First-principles data

Zn2HgCdTe4 (#6) by Stillinger-Weber (force field) → GH 18.71 GPa, Hill-averaged Young's modulus 49.70 GPa, VRH Poisson's ratio 0.328, polycrystalline longitudinal sound velocity 3.382 km s⁻¹, transverse wave speed cT in a polycrystalline solid 1.710 km s⁻¹, Debye temperature ΘD from the average sound velocity 181.8 K
fcc copper by CHGNet 0.3.0 (machine-learned potential) → GH 31.10 GPa, Hill-averaged Young's modulus 87.97 GPa, C11 188.8 GPa, C12 161.9 GPa, C44 53.96 GPa, VRH Poisson's ratio 0.414; vs lab value: shear modulus = 46 GPa (298 K, annealed), Young's modulus = 124 GPa (bulk), C11 = 169 GPa (cubic, single crystal, 298 K, adiabatic), C12 = 119.9 GPa (fcc, single crystal, 298 K, adiabatic), C44 = 75 GPa (cubic, single crystal, 298 K), Poisson's ratio = 0.346
Au3Cu5Co2Fe2 (#8) by PET-OMat-S (machine-learned potential) → GH 41.21 GPa, Hill-averaged Young's modulus 112.9 GPa, VRH Poisson's ratio 0.369, polycrystalline longitudinal sound velocity 4.116 km s⁻¹, transverse wave speed cT in a polycrystalline solid 1.872 km s⁻¹, Debye temperature ΘD from the average sound velocity 264.6 K
PdNb (#129) by PET-MAD-S 1.6 (machine-learned potential) → GH 32.87 GPa, Hill-averaged Young's modulus 92.90 GPa, C11 207.2 GPa, C12 204.1 GPa, C13 135.4 GPa, C33 242.6 GPa
ZrSnTiS3Se3 (#146) by SevenNet-l3i5+D3(BJ) (machine-learned potential) → GH 20.19 GPa, Hill-averaged Young's modulus 51.30 GPa, C11 100.7 GPa, C12 35.08 GPa, C13 16.47 GPa, C33 39.70 GPa
LiAgBa2Te2F2 (P-4m2) by PET-MAD-S 1.6 (machine-learned potential) → GH 22.40 GPa, Hill-averaged Young's modulus 56.88 GPa, C11 82.48 GPa, C12 17.76 GPa, C13 31.09 GPa, C33 50.11 GPa
Zn2Pd8Sb (#12) by PET-OMat-S (machine-learned potential) → GH 38.54 GPa, Hill-averaged Young's modulus 106.0 GPa, VRH Poisson's ratio 0.375, polycrystalline longitudinal sound velocity 4.245 km s⁻¹, transverse wave speed cT in a polycrystalline solid 1.898 km s⁻¹, Debye temperature ΘD from the average sound velocity 255.3 K
Pt7Co3 (#12) by EAM (force field) → GH 77.98 GPa, Hill-averaged Young's modulus 213.7 GPa, VRH Poisson's ratio 0.370, polycrystalline longitudinal sound velocity 4.506 km s⁻¹, transverse wave speed cT in a polycrystalline solid 2.045 km s⁻¹, Debye temperature ΘD from the average sound velocity 286.6 K
Ta3Ca4NaO12 (#229) by DFT-PBEsol → GH 61.57 GPa, Hill-averaged Young's modulus 162.1 GPa, C11 318.5 GPa, C12 60.98 GPa, C44 35.70 GPa
WLiAgO4 (#82), using the NaLiWO4 cell parameters by PET-OMat-S (machine-learned potential) → GH 10.46 GPa, Hill-averaged Young's modulus 28.33 GPa, C11 43.00 GPa, C12 20.93 GPa, C13 30.74 GPa, C33 43.75 GPa
Zr3CdS (#63) by MACE-MPA-0 (machine-learned potential) → GH 38.83 GPa, Hill-averaged Young's modulus 104.2 GPa, VRH Poisson's ratio 0.342, polycrystalline longitudinal sound velocity 4.963 km s⁻¹, transverse wave speed cT in a polycrystalline solid 2.430 km s⁻¹, Debye temperature ΘD from the average sound velocity 293.9 K
W5Ta (#12) by PET-OMAD-S (machine-learned potential) → GH 107.8 GPa, Hill-averaged Young's modulus 285.7 GPa, VRH Poisson's ratio 0.326, polycrystalline longitudinal sound velocity 4.677 km s⁻¹, transverse wave speed cT in a polycrystalline solid 2.378 km s⁻¹, Debye temperature ΘD from the average sound velocity 315.0 K